epsilon-FeSi (P2_13, #198) | HSE | cell length a: 4.383 angstrom | density: 6.621 g cm⁻³ | mean distance to the closest neighbouring atom: 2.239 angstrom | minimum first-shell distance around Fe: 2.239 angstrom | maximum first-shell Fe–neighbour separation r_max: 2.688 angstrom; vs lab value: a = 4.495 Å (cubic B20, X-ray diffraction), density = 6.17 g/cm³
RhAl (P2_13, #198) | r²SCAN | mean atomic volume: 14 Å³ per atom
Hf3ZrPd4Ge4 (Pm) | optB88-vdW | mean atomic volume: 17 Å³ per atom
Ge2Sb2Se5 (Cm, #8) | SOGGA | mean atomic volume: 25 Å³ per atom
TaCoSi (F-43m, #216) | mBEEF | mean atomic volume: 14 Å³ per atom
TmNiGe (P6_3/mmc, #194) | GGA-PBEsol | density: 9.559 g cm⁻³ | mean distance to the closest neighbouring atom: 2.579 angstrom | cell length a: 4.131 angstrom | unit-cell edge length c: 7.059 angstrom | mean distance d_avg of the 3 nearest atoms from the Ni site: 2.385 angstrom
C15 CaPt2 (Fd-3m), on the lattice of CaRh2 | r²SCAN (remark: without LO-TO splitting) | highest Γ-point phonon frequency: 254 cm-1
MgSiO3 (P21/c), +3% biaxial strain in the (100) plane | MACE-MPA-0 (machine-learned potential) | mean atomic volume: 12 Å³ per atom; vs lab value: unstrained MgSiO3 (Pbca): volume = 10.42 Å³/atom (diffraction)
Ni7Ir (P4/mmm, #123) | GGA-PBEsol | min. optical phonon freq. at Γ (imag. as negative): -107.9 cm-1
Mo8Ir (I4/mmm, #139) | MS0 | D(E) averaged from about 0.2 eV below to about 0.2 eV above E_F: 0.928 states/eV per atom
HfSiO4 (F-43m), -2.4% uniaxial strain along [110] | evGW0@r2SCAN | calculated minimum direct energy gap: 7.382 eV
CuCoNiSn2 (P3m1) | MACE-MPA-0 (machine-learned potential) | Voigt–Reuss–Hill shear modulus: 39.13 GPa | Young's modulus (Voigt–Reuss–Hill average): 105.0 GPa | second-order elastic constant C11: 173.0 GPa | second-order elastic constant C12: 99.86 GPa | second-order elastic constant C13: 70.84 GPa | second-order elastic constant C33: 172.5 GPa
Fe3Ir5CoNi (Pm, #6) | r²SCAN (remark: doubtful: the cells may be in different spin or electronic states, so their differences needn't come from the stated change) | magnetic moment: 1.1 μB/atom
Ni2AgCu5 (C2/m, #12), +3% uniaxial deformation along [001] | r²SCAN | cell length a: 16.71 angstrom | b: 2.551 angstrom | unit-cell edge length c: 4.548 angstrom | density: 9.347 g cm⁻³ | mean distance to the closest neighbouring atom: 2.492 angstrom | minimum first-shell distance around Cu: 2.463 angstrom
hexagonal InN | r2SCAN+D3(BJ) | mean atomic volume: 15 Å³ per atom; vs lab value: volume = 15.39 Å³/atom (diffraction)
MoP2 (Cmc2_1, #36) | GGA-PBEsol | mean atomic volume: 14 Å³ per atom
TlFeCl6 (R-3, #148) | r²SCAN | formation energy from the elements: -0.9 eV per atom
Na2LiFeH6 (P-3m1) | MACE-MPA-0 (machine-learned potential) | min. optical phonon freq. at Γ (imag. as negative): 123.5 cm-1
Mg2Pd2TeSeO12 (C2, #5) | GGA-PBEsol | CBM effective mass: 1.72 m₀
Ti2V2C3 (C2/m, #12), -2.25% equibiaxial strain in (001) | r²SCAN | maximum first-shell C–neighbour separation r_max: 2.142 angstrom | strain perpendicular to the (001) plane: 1.261 %
Sr5S4Se (C2/m, #12) | HSE | cell length a: 14.28 angstrom | b: 4.302 angstrom | unit-cell edge length c: 10.55 angstrom | density: 3.802 g cm⁻³ | mean distance to the closest neighbouring atom: 3.018 angstrom | conventional unit-cell parameter β: 119.5 °
ScOI (C2/m, #12), -1% equibiaxial strain in (100) | r2SCAN+D3(BJ) | CBM effective mass: 1.56 m₀
TiPt4Al3 (P4/mmm, #123) | PET-OMat-S (machine-learned potential) | min. optical phonon freq. at Γ (imag. as negative): -50.64 cm-1
ZrSnS4 (P-4m2, #115), -2% uniaxial deformation along [001] | SCAN0 | calculated bandgap energy: 2.7 eV
NaCrTe2 (R-3m) | r²SCAN | magnetic moment: 0.8 μB/atom; vs lab value: NaCrTe2 (P-3m1): saturation moment per atom = 0.65 μB (single crystal, in a saturating field, 2 K, SQUID magnetometry)
Mg2TaN3 (C2/c), +1.5% uniaxial strain along [010] | DD-RSH-CAM | calculated minimum direct energy gap: 3.892 eV
Y2O2Te (I4/mmm, #139) | vdW-DF-cx | hole effective mass m_h* harmonically averaged over directions: 0.417 m₀
Pd3Ni3Ag2AuSn6 (R3), +2% biaxial strain in the (10-10) plane, other dimensions held | r²SCAN | D(E) averaged from about 0.4 eV below to about 0.4 eV above E_F: 0.353 states/eV per atom | strain energy E_s: 11.33 meV/atom | half-trace of the in-plane stress tensor (compression negative): 4.723 GPa
Ge7C (P-43m, #215), -0.8% equibiaxial strain in (111) | TPSS | D(E) averaged from about 0.2 eV below to about 0.2 eV above E_F: 0.080 states/eV per atom
Cs2PbBr4 (C2/m, #12) | HSE | mean atomic volume: 42 Å³ per atom
Cu4CdHgCl8 (Amm2, #38), using the Cu4CdHgBr8 cell parameters | HSE | mean distance to the closest neighbouring atom: 2.429 angstrom | mean distance d_avg of the 3 nearest atoms from the Cl site: 2.459 angstrom
La2FeHgO6 (R3), R3 order with 43% unlike pairs | GGA-PBEsol | mean atomic volume: 13 Å³ per atom